Computed values

BaLaNbO5 in P-1 / r2SCAN / heat of formation: -3.34 eV atom⁻¹
IrWSe5 in P1, nonmagnetic calculation / r²SCAN+rVV10 / heat of formation: -0.40 eV atom⁻¹
vanadium dioxyfluoride in P1 / r²SCANh / heat of formation: -2.63 eV atom⁻¹
Cs6MgTl6Sn6 in R-3 / r2SCAN / heat of formation: -0.26 eV atom⁻¹
Y4FeAs4O in Pmmn / r²SCAN+rVV10 / heat of formation: -1.76 eV atom⁻¹
silicon pyrophosphate in Pa-3 / r2SCAN / heat of formation: -2.47 eV atom⁻¹
Co3Sb4 in C2/m / r²SCAN+rVV10 / heat of formation: -0.01 eV atom⁻¹
YMnTe3 in P4/nmm / r²SCAN+rVV10 / heat of formation: -0.99 eV atom⁻¹
TiTa2VCr5 in Imm2 / r2SCAN / heat of formation: 0.00 eV atom⁻¹
tungsten(VI) oxide in Pmc2_1, nonmagnetic calculation / r2SCAN / heat of formation: -2.30 eV atom⁻¹; vs expt.: WO3 (P21/c): formation enthalpy -201.45 kcal/mol, or -2.1839 eV/atom (298 K, yellow form)
CuCoO2 in I213 / r²SCAN+U / heat of formation: -0.69 eV atom⁻¹
ordered Cs0.125K0.75Na0.125Ge0.5Si0.5 in Pbca / r2SCAN / heat of formation: -0.23 eV atom⁻¹
AgGa2ZrO6 in P2_1/m / r2SCAN / heat of formation: -2.00 eV atom⁻¹
TiGa2Sn2 in Immm / r2SCAN / heat of formation: -0.21 eV atom⁻¹
Hf2GeN4 in Pmma / r2SCAN / heat of formation: -1.30 eV atom⁻¹
SbAsSe4 in Cm / r²SCAN+rVV10 / heat of formation: -0.14 eV atom⁻¹
TcAg2Zn in P-3m1 / r2SCAN / heat of formation: 0.07 eV atom⁻¹
HfFe3Ag2As4 in P2_1/m / r²SCAN+rVV10 / heat of formation: -0.18 eV atom⁻¹
SrCr3Ga5 in P-3m1 / r2SCAN / heat of formation: -0.21 eV atom⁻¹
LuPd2 in P6422 / r2SCAN / heat of formation: -0.89 eV atom⁻¹
Cu3InO6 in C2/m / r2SCAN / heat of formation: -0.79 eV atom⁻¹
CaMnFeThO6 in P21 / r2SCAN / heat of formation: -2.84 eV atom⁻¹
inverse spinel magnesium orthotitanate in Imma / r2SCAN / heat of formation: -3.14 eV atom⁻¹; vs expt.: Mg2TiO4 (Fd-3m): formation enthalpy -2164 kJ/mol (298 K)
lithium aluminum oxide in Pmmn / HSE06 / heat of formation: -2.72 eV atom⁻¹; vs expt.: LiAlO2 (P41212): formation enthalpy -1190 kJ/mol (298 K, Kubaschewski's thermochemical tables)